Relaxed structures from a DFT study of C on O's site in ZrSiO4 (I41/amd)

They can include metastable forms and reference structures, such as a clean host or a free molecule. Learned potentials proposed many of the starting structures, and made any amorphous part.

A periodic cell (CO63Si16Zr16, charge +6), relaxed in r2SCAN with forces of up to 0.62 eV/Å left:
96
Lattice="6.6226 -6.6226 5.988 6.6226 6.6226 5.988 -6.6226 -6.6226 5.988" pbc="T T T"
O -1.2 -1.605 2.587
O 1.212 -1.632 2.624
Si -0.003 -1.658 3.706
Zr 3.455 1.351 3.914
O 3.344 -3.006 4.142
O 3.344 -0.604 4.206
O 0.022 -2.893 4.771
O -0.029 -0.453 4.795
Zr -0.012 -4.938 5.276
Si 3.31 -1.837 5.268
O 2.425 -5.033 5.556
O -4.577 -5.1 5.693
O 4.577 1.597 5.71
O -2.117 -4.844 5.774
O 2.132 1.542 5.768
O 4.533 -1.855 6.332
O 2.087 -1.713 6.323
O 5.084 -4.878 6.622
Zr 0.037 -1.665 6.731
Zr 6.579 -1.532 6.661
Zr 6.612 4.788 6.747
Si -3.376 -4.987 6.795
Si 3.363 1.603 6.807
Si 3.298 -5.008 6.874
O 0.1 -3.737 7.142
O 0.016 -6.146 7.162
O 6.657 0.423 7.173
O 6.621 2.823 7.174
O 6.809 -3.842 7.54
O 3.203 -6.261 7.845
C 5.733 -4.549 7.777
O 3.38 2.833 7.848
O -3.226 -6.184 7.865
O 3.131 -3.775 7.877
O 3.392 0.393 7.868
Zr -3.308 -8.318 8.207
Zr 3.295 -8.345 8.233
Si -0.005 -4.928 8.237
Zr 3.252 -1.657 8.278
Si 6.61 1.619 8.262
O 7.854 -1.783 8.6
O 5.398 -1.575 8.593
O -1.222 -8.308 8.677
O 1.208 -8.295 8.695
O -1.22 -1.705 8.702
O 1.195 -1.536 8.704
O 5.362 -4.913 8.885
Si 8.084 -3.49 9
O 1.169 -5.006 9.35
O -1.242 -4.851 9.284
O 7.835 1.585 9.316
O 8.016 -5.061 9.438
O 5.429 1.616 9.371
Zr 9.87 1.623 9.556
Zr 3.197 -5.007 9.737
Si 6.543 -1.581 9.694
Zr 3.377 1.63 9.741
Si -0.015 -8.286 9.754
Si -0.004 -1.614 9.79
O 3.371 -7.082 10.144
O 9.556 -2.963 10.057
O 3.326 -2.882 10.15
O 9.961 -0.499 10.082
O 3.275 -9.534 10.158
O 3.341 -0.432 10.195
O 6.856 -3.095 10.278
O -0.078 -7.047 10.802
O 0.045 -2.871 10.821
O 0.009 -9.499 10.867
O 6.627 -0.507 10.853
O -0.065 -0.41 10.94
Zr 0.179 -11.563 10.995
Si 3.307 -8.3 11.208
Zr 6.716 -5.093 11.24
Zr 0.033 -4.955 11.222
Si 3.322 -1.672 11.239
Si 9.836 -1.712 11.182
O 4.584 -4.948 11.498
O 2.11 -4.98 11.629
O 11.104 -1.785 12.202
O 4.541 -8.354 12.296
O 2.081 -8.229 12.278
O 4.573 -1.712 12.285
O 8.651 -1.704 12.288
O 2.094 -1.644 12.313
Si 3.393 -4.936 12.611
Zr 6.617 -1.599 12.841
O 6.602 -3.743 13.048
O 6.56 -6.195 13.14
O 3.393 -6.165 13.692
O 3.34 -3.761 13.725
O 2.83 -10.338 13.822
Zr 3.456 -8.153 14.112
Si 6.59 -4.936 14.155
O 7.852 -4.937 15.212
O 5.418 -4.956 15.322

A periodic cell (CO63Si16Zr16, charge +4), relaxed in r2SCAN with forces of up to 0.62 eV/Å left:
96
Lattice="6.6226 -6.6226 5.988 6.6226 6.6226 5.988 -6.6226 -6.6226 5.988" pbc="T T T"
O -1.21 -1.575 2.636
O 1.203 -1.603 2.635
Si 0 -1.66 3.73
Zr 3.359 1.609 3.753
O 3.323 -2.943 4.142
O 3.301 -0.48 4.165
O 0.017 -2.915 4.762
O -0.039 -0.478 4.863
Zr 0.008 -4.972 5.204
Si 3.301 -1.715 5.222
O 2.218 -4.983 5.547
O 4.542 1.642 5.645
O -4.48 -5.046 5.675
O -2.04 -4.968 5.67
O 2.11 1.672 5.707
O 4.739 -5.327 6.333
O 2.076 -1.674 6.301
O 4.527 -1.744 6.285
Zr 6.636 -1.536 6.666
Si 3.358 1.652 6.748
Zr 6.624 4.907 6.736
Si -3.25 -4.995 6.754
Zr 0.001 -1.702 6.777
Si 3.095 -5.015 6.86
O 0.057 -3.759 7.125
O 6.632 0.493 7.095
O 0.048 -6.159 7.157
C 5.629 -5.672 7.24
O 6.882 -3.661 7.181
O 6.598 2.901 7.165
O -3.233 -6.218 7.809
O -3.356 -3.779 7.823
O 3.187 -3.76 7.834
O 3.318 0.434 7.808
O 3.387 2.858 7.824
O 2.977 -6.234 7.884
Zr -3.315 -8.289 8.214
Si -0.021 -4.939 8.229
Zr 3.282 -1.633 8.217
Si 6.614 1.66 8.207
Zr 3.292 -8.337 8.253
O 5.391 -5.246 8.472
O 5.386 -1.503 8.539
O 7.851 -1.571 8.616
O -1.224 -8.257 8.671
O 1.207 -8.311 8.685
Si 6.823 -4.234 8.661
O -1.212 -1.64 8.689
O 1.215 -1.619 8.689
O 7.848 -5.216 9.347
O -1.234 -4.936 9.288
O 1.16 -4.909 9.347
O 5.435 1.594 9.315
O 7.837 1.608 9.265
Si 6.579 -1.619 9.603
Zr 9.887 1.627 9.556
Si -0.015 -8.262 9.747
Zr 3.161 -4.99 9.741
Zr 3.371 1.627 9.724
Si 0.002 -1.595 9.769
O 6.462 -3.286 9.999
O 3.361 -2.894 10.127
O 9.895 -2.886 10.142
O 3.329 -9.522 10.157
O 3.37 -7.069 10.154
O 3.335 -0.446 10.155
O 9.956 -0.419 10.151
O -0.019 -9.483 10.819
O -0.001 -7.023 10.782
O -0.015 -2.828 10.833
O 6.611 -0.651 10.868
O 0.025 -0.381 10.884
Zr 0.202 -11.515 11.165
Si 3.344 -8.295 11.227
Zr -0.017 -4.922 11.217
Si 3.338 -1.678 11.217
Si 9.904 -1.662 11.218
Zr 6.73 -5.154 11.406
O 4.587 -4.986 11.5
O 2.112 -4.965 11.624
O 2.11 -8.255 12.278
O 4.557 -8.34 12.313
O 2.107 -1.651 12.292
O 4.572 -1.724 12.283
O 8.661 -1.749 12.276
O 11.12 -1.605 12.317
Si 3.387 -4.979 12.63
Zr 6.614 -1.588 12.842
O 6.585 -3.751 13.107
O 6.613 -6.185 13.233
O 3.4 -6.192 13.719
O 3.365 -3.772 13.723
Zr 3.34 -8.3 14.202
Si 6.598 -4.917 14.265
O 7.868 -4.898 15.284
O 5.417 -4.928 15.398

A periodic cell (CO63Si16Zr16, charge +1, atomic moments summing to 0.6 μB), relaxed in r2SCAN with forces of up to 0.36 eV/Å left:
96
Lattice="6.6226 -6.6226 5.988 6.6226 6.6226 5.988 -6.6226 -6.6226 5.988" pbc="T T T"
C 0.661 0.528 1.132
O 1.244 -1.665 2.705
O -1.195 -1.551 2.652
Si 0.006 -1.616 3.75
Zr 3.353 1.663 3.825
O 3.33 -2.893 4.196
O 3.295 -0.439 4.229
O -0.06 -2.854 4.812
O 0.038 -0.403 4.834
Zr -0.028 -4.935 5.272
Si 3.303 -1.671 5.272
O -2.38 -4.982 5.63
O 4.485 -5.004 5.681
O 2.046 -4.947 5.688
O 2.12 1.659 5.715
O 4.571 1.664 5.688
O -4.932 -5.459 6.278
O 2.083 -1.694 6.34
O 4.525 -1.66 6.339
Zr -0.013 -1.626 6.741
Si 3.352 1.661 6.747
Zr 6.638 4.958 6.698
Si 3.264 -4.964 6.759
Zr 6.607 -1.61 6.76
Si -3.387 -5.058 6.877
O -0.058 -6.146 7.169
O -0.047 -3.732 7.154
O 6.526 -3.684 7.165
O 6.639 0.455 7.184
O 6.654 2.882 7.174
O 3.293 -6.181 7.825
O -3.38 -3.766 7.829
O 3.317 -3.748 7.825
O 3.344 0.441 7.817
O 3.362 2.882 7.815
O -3.176 -6.218 7.959
Zr 3.314 -8.256 8.242
Si 6.646 1.675 8.246
Zr -3.304 -8.313 8.272
Si -0.003 -4.934 8.253
Si 6.736 -4.816 8.313
Zr 3.301 -1.672 8.254
O -1.234 -1.647 8.65
O -1.213 -8.28 8.679
O 1.225 -8.229 8.668
O 1.207 -1.646 8.666
O 5.386 -1.602 8.689
O 7.827 -1.647 8.688
O 5.455 -4.995 9.292
O -1.195 -4.907 9.349
O 1.241 -4.947 9.296
O 5.418 1.674 9.322
O 7.837 1.677 9.342
O 7.89 -4.723 9.448
Zr 3.368 1.642 9.643
Si 0.009 -8.242 9.741
Zr 3.345 -4.97 9.74
Si -0.02 -1.631 9.726
Zr 9.898 1.648 9.719
Si 6.604 -1.617 9.761
O 3.258 -9.528 10.172
O 3.322 -7.074 10.166
O 3.343 -2.872 10.161
O 9.973 -2.856 10.179
O 3.258 -0.423 10.168
O 9.915 -0.419 10.164
O 0.015 -9.473 10.805
O -0.004 -7.031 10.819
O 0.009 -2.848 10.804
O 6.577 -2.826 10.848
O -0.063 -0.397 10.781
O 6.608 -0.385 10.823
Zr -0.154 -11.522 11.171
Si 3.297 -8.296 11.239
Zr 0.042 -4.941 11.235
Si 3.319 -1.653 11.239
Si 9.935 -1.634 11.242
Zr 6.652 -4.929 11.274
O 2.121 -4.968 11.645
O 4.559 -4.969 11.668
O 2.076 -8.292 12.313
O 4.516 -8.284 12.31
O 2.112 -1.694 12.316
O 4.535 -1.629 12.317
O 8.713 -1.641 12.313
O 11.155 -1.608 12.315
Si 3.33 -4.976 12.729
Zr 6.616 -1.627 12.743
O 6.668 -6.166 13.194
O 6.676 -3.724 13.186
O 3.298 -6.194 13.803
O 3.319 -3.764 13.81
Zr 3.298 -8.284 14.236
Si 6.663 -4.943 14.254
O 5.396 -4.935 15.28
O 7.86 -4.935 15.384

A periodic cell (CO63Si16Zr16, charge +4), relaxed in r2SCAN with forces of up to 0.70 eV/Å left:
96
Lattice="6.6226 -6.6226 5.988 6.6226 6.6226 5.988 -6.6226 -6.6226 5.988" pbc="T T T"
O 1.194 -1.579 2.65
O -1.218 -1.657 2.68
Si 0.005 -1.636 3.767
Zr 3.417 1.558 3.898
O 3.297 -2.893 4.152
O 3.28 -0.467 4.214
O 0.027 -2.854 4.829
O 0.006 -0.385 4.81
Zr 0.033 -4.944 5.248
Si 3.277 -1.707 5.256
O -4.58 -5.157 5.698
O 4.603 -5.008 5.749
O -2.099 -4.909 5.719
O 2.125 -4.929 5.653
O 2.15 1.639 5.738
O 4.583 1.608 5.723
O 4.515 -1.708 6.301
O 2.088 -1.693 6.355
Zr 6.539 -1.56 6.624
Si -3.337 -5.077 6.718
Si 3.314 -4.985 6.75
Zr 0.033 -1.652 6.756
Si 3.369 1.632 6.809
Zr 6.617 4.84 6.77
O -0.003 -6.164 7.147
O 6.832 -3.743 7.105
O 0.015 -3.72 7.175
O 6.685 0.417 7.19
O 6.627 2.843 7.176
O -3.702 -3.743 7.735
O 3.203 -6.213 7.813
O -3.267 -6.159 7.898
C 6.026 -5.972 7.929
O 3.367 -3.795 7.867
O 3.355 0.41 7.858
O 3.37 2.855 7.861
Zr -3.306 -8.297 8.227
Zr 3.276 -8.314 8.245
Si -0.025 -4.95 8.221
Si 7.943 -3.672 8.249
Zr 3.305 -1.669 8.269
Si 6.647 1.632 8.269
O -1.235 -8.246 8.641
O 1.207 -8.247 8.639
O 5.442 -1.626 8.599
O 7.855 -2.067 8.748
O -1.169 -1.595 8.698
O 1.241 -1.604 8.718
O 5.475 -5.48 8.797
O 1.173 -4.964 9.331
O -1.237 -4.904 9.299
O 5.436 1.64 9.348
O 7.881 1.659 9.309
O 7.904 -4.772 9.401
Si -0.015 -8.235 9.693
Zr 3.163 -4.99 9.724
Zr 9.945 1.675 9.734
Si 6.528 -1.699 9.776
Si 0.04 -1.596 9.805
Zr 3.343 1.637 9.752
O 10.03 -2.894 10.119
O 9.913 -0.446 10.147
O 3.249 -9.514 10.209
O 3.32 -7.067 10.165
O 3.328 -2.897 10.168
O 3.353 -0.453 10.17
O -0.008 -9.449 10.774
O -0.038 -7.019 10.777
O 0.011 -2.859 10.831
O 6.447 -2.941 10.796
O 6.702 -0.459 10.773
O -0.002 -0.408 10.941
Zr 0.011 -11.513 11.148
Zr 0.029 -4.94 11.249
Si 3.312 -1.67 11.242
Si 9.947 -1.689 11.223
Si 3.289 -8.276 11.26
Zr 6.717 -4.965 11.351
O 4.569 -4.989 11.536
O 2.111 -4.962 11.656
O 4.531 -8.303 12.337
O 8.705 -1.751 12.269
O 2.085 -1.65 12.318
O 4.53 -1.623 12.314
O 11.156 -1.636 12.321
O 2.079 -8.204 12.361
Si 3.384 -4.939 12.674
Zr 6.617 -1.638 12.734
O 6.641 -6.175 13.176
O 6.643 -3.744 13.163
O 3.381 -6.148 13.782
O 3.378 -3.738 13.762
Zr 3.47 -8.132 14.235
Si 6.644 -4.952 14.243
O 5.422 -4.956 15.313
O 7.858 -4.946 15.314

A periodic cell (CO63Si16Zr16, charge +3, atomic moments summing to 0.6 μB), relaxed in r2SCAN with forces of up to 0.59 eV/Å left:
96
Lattice="6.6226 -6.6226 5.988 6.6226 6.6226 5.988 -6.6226 -6.6226 5.988" pbc="T T T"
O 1.181 -1.563 2.641
O -1.247 -1.68 2.691
Si -0.012 -1.672 3.741
Zr 3.361 1.617 3.746
O 3.309 -2.927 4.131
O 3.292 -0.468 4.168
O 0.048 -2.915 4.787
O -0.043 -0.477 4.864
Zr 0.025 -4.971 5.214
Si 3.296 -1.706 5.22
O 2.271 -4.976 5.557
O 4.541 1.653 5.65
O -4.489 -5.043 5.689
O -2.038 -4.973 5.667
O 2.111 1.662 5.711
O 4.83 -5.325 6.277
O 2.077 -1.675 6.306
O 4.524 -1.725 6.277
Zr 6.632 -1.522 6.668
Zr 6.572 4.994 6.748
Si -3.251 -4.992 6.75
Si 3.241 -5.038 6.821
Zr 0 -1.697 6.777
Si 3.356 1.646 6.754
O 0.058 -3.757 7.126
O 6.634 0.515 7.103
O 0.053 -6.155 7.155
C 5.68 -5.942 7.244
O 6.873 -3.618 7.182
O 6.603 2.925 7.174
O -3.222 -6.212 7.811
O -3.331 -3.77 7.814
O 3.269 -3.779 7.821
O 3.32 0.424 7.811
O 3.358 2.848 7.833
O 3.023 -6.241 7.862
Zr -3.338 -8.282 8.216
Si 0 -4.935 8.232
Zr 3.285 -1.65 8.211
Si 6.61 1.687 8.214
Zr 3.29 -8.339 8.252
O 5.455 -5.33 8.496
O 5.382 -1.485 8.536
Si 6.768 -4.281 8.621
O 7.849 -1.54 8.622
O 1.197 -8.296 8.683
O -1.235 -8.242 8.674
O -1.215 -1.637 8.68
O 1.211 -1.626 8.685
O 7.877 -5.167 9.338
O -1.216 -4.925 9.291
O 1.187 -4.9 9.338
O 5.431 1.61 9.325
O 7.835 1.616 9.279
Si 6.574 -1.636 9.6
Zr 9.893 1.629 9.568
Si -0.022 -8.243 9.749
Zr 3.2 -5.004 9.711
Zr 3.348 1.625 9.731
Si -0.004 -1.588 9.766
O 6.439 -3.297 9.976
O 3.347 -2.895 10.126
O 9.871 -2.889 10.129
O 9.952 -0.429 10.147
O 3.297 -9.529 10.169
O 3.357 -7.074 10.152
O 3.324 -0.451 10.155
O -0.024 -9.459 10.821
O -0.001 -7.001 10.781
O -0.024 -2.809 10.837
O 6.594 -0.667 10.87
O 0.012 -0.364 10.859
Zr 0.147 -11.497 11.23
Si 3.334 -8.296 11.227
Zr -0.002 -4.893 11.229
Si 3.316 -1.68 11.22
Si 9.879 -1.673 11.212
Zr 6.735 -5.145 11.384
O 4.593 -4.985 11.505
O 2.123 -4.966 11.613
O 4.555 -8.337 12.304
O 2.11 -8.241 12.287
O 8.634 -1.753 12.265
O 4.553 -1.728 12.285
O 11.084 -1.669 12.31
O 2.09 -1.638 12.297
Si 3.386 -4.975 12.628
Zr 6.6 -1.587 12.846
O 6.586 -3.745 13.104
O 6.613 -6.178 13.23
O 3.402 -6.186 13.721
O 3.352 -3.767 13.722
Zr 3.328 -8.297 14.2
Si 6.601 -4.912 14.269
O 7.853 -4.897 15.302
O 5.403 -4.908 15.386

A periodic cell (CO63Si16Zr16, charge +5, atomic moments summing to 0.6 μB), relaxed in r2SCAN with forces of up to 0.31 eV/Å left:
96
Lattice="6.6226 -6.6226 5.988 6.6226 6.6226 5.988 -6.6226 -6.6226 5.988" pbc="T T T"
O -1.203 -1.629 2.6
O 1.21 -1.627 2.633
Si -0.005 -1.662 3.713
Zr 3.445 1.423 3.902
O 3.333 -2.975 4.142
O 3.338 -0.566 4.203
O 0.022 -2.898 4.777
O -0.027 -0.464 4.81
Zr 0 -4.944 5.279
Si 3.3 -1.8 5.262
O 2.403 -5.003 5.56
O -4.569 -5.093 5.689
O 4.575 1.614 5.712
O -2.111 -4.841 5.773
O 2.128 1.558 5.761
O 4.519 -1.809 6.329
O 2.079 -1.698 6.321
O 5.026 -4.872 6.517
Zr 0.032 -1.666 6.744
Zr 6.562 -1.562 6.677
Zr 6.607 4.816 6.749
Si -3.372 -4.989 6.788
Si 3.355 1.617 6.805
Si 3.333 -4.981 6.856
O 0.104 -3.738 7.144
O 0.022 -6.15 7.166
O 6.66 0.424 7.168
O 6.629 2.833 7.179
O 6.778 -3.782 7.542
C 5.873 -4.864 7.7
O 3.184 -6.247 7.82
O 3.368 2.845 7.85
O -3.219 -6.18 7.864
O 3.143 -3.757 7.876
O 3.374 0.404 7.865
Zr -3.309 -8.305 8.21
Zr 3.296 -8.321 8.228
Si 0.02 -4.932 8.242
Zr 3.262 -1.66 8.282
Si 6.608 1.62 8.26
O 7.847 -1.792 8.603
O 5.391 -1.525 8.605
O -1.221 -8.306 8.683
O 1.207 -8.295 8.698
O -1.22 -1.708 8.71
O 1.198 -1.552 8.707
O 5.359 -5.046 8.857
Si 7.98 -3.539 8.878
O -1.223 -4.858 9.284
O 7.835 1.585 9.315
O 8.017 -5.068 9.427
O 1.196 -5.001 9.351
O 5.426 1.616 9.37
Zr 9.875 1.634 9.577
Zr 3.263 -4.996 9.707
Si 6.542 -1.586 9.696
Zr 3.354 1.638 9.741
Si -0.012 -8.293 9.761
Si 0 -1.622 9.792
O 3.368 -7.081 10.143
O 9.59 -2.946 10.06
O 9.955 -0.484 10.097
O 3.276 -9.527 10.163
O 6.829 -3.11 10.248
O 3.334 -2.874 10.157
O 3.336 -0.424 10.201
O -0.072 -7.055 10.808
O 0.045 -2.872 10.831
O 0.007 -9.504 10.869
O 6.636 -0.517 10.86
O -0.053 -0.418 10.932
Zr 0.144 -11.578 11.075
Si 3.304 -8.295 11.214
Zr 6.715 -5.09 11.22
Zr 0.053 -4.96 11.223
Si 3.325 -1.664 11.244
Si 9.84 -1.714 11.184
O 4.595 -4.948 11.511
O 2.125 -4.976 11.624
O 11.107 -1.767 12.213
O 4.534 -8.35 12.307
O 2.082 -8.226 12.287
O 4.573 -1.703 12.291
O 8.651 -1.709 12.289
O 2.097 -1.639 12.319
Si 3.394 -4.937 12.618
Zr 6.623 -1.608 12.841
O 6.56 -6.194 13.148
O 6.602 -3.744 13.065
O 3.392 -6.163 13.705
O 3.342 -3.757 13.731
O 2.825 -10.346 13.818
Zr 3.439 -8.164 14.142
Si 6.592 -4.94 14.176
O 7.837 -4.944 15.245
O 5.41 -4.954 15.339

A periodic cell (CO63Si16Zr16, charge +3, atomic moments summing to 0.7 μB), relaxed in r2SCAN with forces of up to 0.88 eV/Å left:
96
Lattice="6.6226 -6.6226 5.988 6.6226 6.6226 5.988 -6.6226 -6.6226 5.988" pbc="T T T"
O -1.258 -1.771 2.729
O 1.187 -1.58 2.667
Si -0.019 -1.635 3.766
Zr 3.42 1.568 3.901
O 3.285 -2.882 4.154
O 3.28 -0.458 4.221
O -0.015 -0.383 4.812
O 0.046 -2.844 4.852
Zr 0.023 -4.937 5.257
Si 3.276 -1.698 5.26
O -4.569 -5.152 5.711
O 4.538 -4.979 5.71
O -2.1 -4.899 5.739
O 2.1 -4.929 5.665
O 2.153 1.635 5.746
O 4.584 1.608 5.731
O 4.51 -1.698 6.307
O 2.089 -1.683 6.358
Zr 6.541 -1.547 6.617
Si -3.339 -5.066 6.737
Si 3.294 -4.983 6.757
Zr 0.032 -1.652 6.755
Si 3.37 1.631 6.819
Zr 6.607 4.901 6.781
O 6.861 -3.63 7.099
O 0 -6.167 7.162
O 0.018 -3.723 7.188
O 6.691 0.428 7.204
O 6.625 2.85 7.181
C 6.134 -6.092 7.532
O 3.172 -6.213 7.814
O -3.707 -3.735 7.757
O -3.264 -6.154 7.91
O 3.358 -3.788 7.866
O 3.358 0.408 7.865
O 3.351 2.852 7.87
Zr -3.322 -8.29 8.231
Si -0.01 -4.953 8.236
Zr 3.292 -8.314 8.257
Si 7.929 -3.654 8.272
Zr 3.308 -1.667 8.273
Si 6.64 1.651 8.276
O 5.611 -5.585 8.466
O 1.204 -8.259 8.647
O 5.444 -1.616 8.61
O -1.242 -8.243 8.653
O -1.172 -1.613 8.684
O 1.243 -1.623 8.71
O 7.87 -2.048 8.791
O 1.195 -4.958 9.338
O -1.229 -4.908 9.307
O 7.876 1.666 9.318
O 7.907 -4.753 9.424
O 5.428 1.646 9.358
Si -0.018 -8.245 9.705
Zr 3.207 -5.004 9.703
Zr 9.952 1.682 9.739
Si 6.525 -1.691 9.791
Si 0.037 -1.612 9.792
Zr 3.319 1.641 9.768
O 10.04 -2.892 10.131
O 9.906 -0.446 10.15
O 3.217 -9.52 10.233
O 3.32 -7.071 10.166
O 3.335 -2.898 10.17
O 3.354 -0.455 10.176
O -0.022 -9.452 10.784
O -0.03 -7.011 10.776
O 0.003 -2.869 10.819
O 6.439 -2.938 10.807
O 6.685 -0.455 10.792
O -0.01 -0.417 10.895
Zr -0.012 -11.545 11.245
Si 3.312 -1.672 11.248
Si 9.938 -1.686 11.23
Si 3.284 -8.274 11.267
Zr 6.72 -4.974 11.344
Zr 0.044 -4.923 11.259
O 4.578 -4.989 11.528
O 2.129 -4.965 11.65
O 4.531 -8.307 12.334
O 8.691 -1.753 12.266
O 2.089 -1.648 12.323
O 4.53 -1.625 12.321
O 11.137 -1.635 12.332
O 2.089 -8.172 12.378
Si 3.395 -4.935 12.672
Zr 6.614 -1.641 12.754
O 6.643 -6.177 13.184
O 6.64 -3.753 13.177
O 3.395 -6.142 13.782
O 3.383 -3.731 13.758
Zr 3.468 -8.125 14.235
Si 6.643 -4.96 14.27
O 5.415 -4.963 15.328
O 7.861 -4.966 15.331
